CdPbGe2P4 (space group I-4); r2SCAN; volume 24.0 Å³ per atom
orthorhombic PbSiGe2 (space group Pmm2); GAM; volume 28.2 Å³ per atom
monoclinic Sr2ZnPbS4 (space group P2/m); r2SCAN; volume 25.0 Å³ per atom
HfO2 (space group P42/nmc), -2.4% biaxial strain in the (100) plane; HISS; volume 10.6 Å³ per atom; vs experiment: unstrained HfO2 (P21/c): volume = 11.53 Å³/atom (diffraction)
hexagonal CaAuAs (space group P-6m2), +1.5% uniaxial strain along [1-100]; r2SCAN; volume 22.8 Å³ per atom
hexagonal TaRu3 (space group P63/mmc); HSEsol+SOC; volume 14.1 Å³ per atom
Ga3AlPAs3 (space group Pmm2), +0.5% biaxial strain in the (001) plane; LDA; volume 21.9 Å³ per atom
NbVAl (space group Imma); HSE06; volume 15.4 Å³ per atom
monoclinic Li2SnPbSe3 (space group Cm); r2SCAN; volume 25.2 Å³ per atom
orthorhombic FrCsRb2Pt2H4 (space group Amm2); PBEsol; volume 24.1 Å³ per atom
tetragonal Ti2PdSi2 (space group P4/mbm); PBEsol; volume 14.5 Å³ per atom
tetragonal ordered HgSe0.5Te0.5 (space group I-42d); HSE06; volume 32.3 Å³ per atom
tetragonal ScRuGa5 (space group P4/mmm); MS1; volume 16.9 Å³ per atom
SrZnPd4 (space group Cmmm); SevenNet-l3i5 (machine-learned potential); volume 18.9 Å³ per atom
rhombohedral NaAg2ScCl6 (space group R3); r²SCAN+SOC; volume 23.9 Å³ per atom
trigonal Ge3Si2C (space group P3m1); LDA; volume 17.9 Å³ per atom